First-principles data

Zn2SbMn3O8 (R-3m, no. 166)
functional: PBEsol
remark: not the ground state
v_t (polycrystal): 3.045 km/s
elastic Debye temperature θ_D: 451.8 K

Ga4AlBP6 (P3m1, no. 156)
functional: PBEsol
v_t (polycrystal): 3.844 km/s
elastic Debye temperature θ_D: 478.5 K

Cs2AuBi (Cmcm)
functional: r2SCAN
v_t (polycrystal): 0.815 km/s
elastic Debye temperature θ_D: 76.86 K

KSnH (P21/m)
functional: r2SCAN
v_t (polycrystal): 1.800 km/s
elastic Debye temperature θ_D: 197.1 K

Ta4RhFe3 (P4/mmm)
functional: r2SCAN
v_t (polycrystal): 2.187 km/s
elastic Debye temperature θ_D: 298.3 K

CaMn2NbO6 (P1, no. 1)
functional: r2SCAN
v_t (polycrystal): 3.444 km/s
elastic Debye temperature θ_D: 503.9 K

Cs3AgGe4 (Pmmn, no. 59)
functional: PBEsol
v_t (polycrystal): 1.372 km/s
elastic Debye temperature θ_D: 138.7 K

AgBSe2 (C2/c, no. 15)
functional: PBEsol
v_t (polycrystal): 1.921 km/s
elastic Debye temperature θ_D: 243.6 K

Cd2GeO4 (Pbam, no. 55)
functional: r2SCAN
v_t (polycrystal): 2.830 km/s
elastic Debye temperature θ_D: 418.3 K

Sr2NiO3Br (P4/nmm, no. 129)
functional: r2SCAN
v_t (polycrystal): 2.394 km/s
elastic Debye temperature θ_D: 308.3 K

Pd
functional: LDA
v_t (polycrystal): 2.143 km/s
elastic Debye temperature θ_D: 297.6 K
expt.: transverse speed of sound 1900 m/s, or 1.9 km/s (fcc), Debye temperature 275 K (from elastic constants, elastic constants extrapolated to 0 K)

CrRuGa (P3m1, no. 156)
functional: r2SCAN
v_t (polycrystal): 3.191 km/s
elastic Debye temperature θ_D: 442.7 K